cubic InPdRuMg (F-43m), under biaxial strain of -2.4% in the (111) plane, other dimensions fixed; r2SCAN meta-GGA; calculated electronic band gap 0.00 eV
rhombohedral PbSnBa2O6 (R3); HSE06 hybrid DFT; calculated electronic band gap 3.23 eV
hexagonal BiAgSr (P63/mmc); r2SCAN meta-GGA; calculated electronic band gap 0.00 eV
rhombohedral zinc carbodiimide (R-3m), (11-20) plane strained biaxially by -1.6%; vdW-DF-cx; calculated electronic band gap 2.01 eV [lab value: unstrained ZnCN2 (I-42d): band gap 4.32 eV (indirect gap)]
Co2AlSi2 (P-3m1), +3% biaxial strain in the (0001) plane; r²SCAN+rVV10; calculated electronic band gap 0.00 eV
orthorhombic Pt3Ge2 (Cmcm); WC; calculated electronic band gap 0.00 eV
orthorhombic GeSSe (I212121); rSCAN; calculated electronic band gap 2.20 eV
tetragonal nickel monosilicide (P4/nmm); HSEsol+SOC; calculated electronic band gap 0.00 eV [lab value: NiSi (Pnma): band gap 0 eV (metallic, no gap)]
Ge3Si5 (R3m), +0.8% uniaxial strain along [0001]; mBJ; calculated electronic band gap 0.99 eV
tetragonal AgTiHf (P4/nmm); HSE06 hybrid DFT; calculated electronic band gap 0.00 eV
orthorhombic Au2Cs3I (Immm); HSE06 hybrid DFT; calculated electronic band gap 3.24 eV
monoclinic AuMgO2 (C2/m); DD-RSH-CAM; calculated electronic band gap 1.67 eV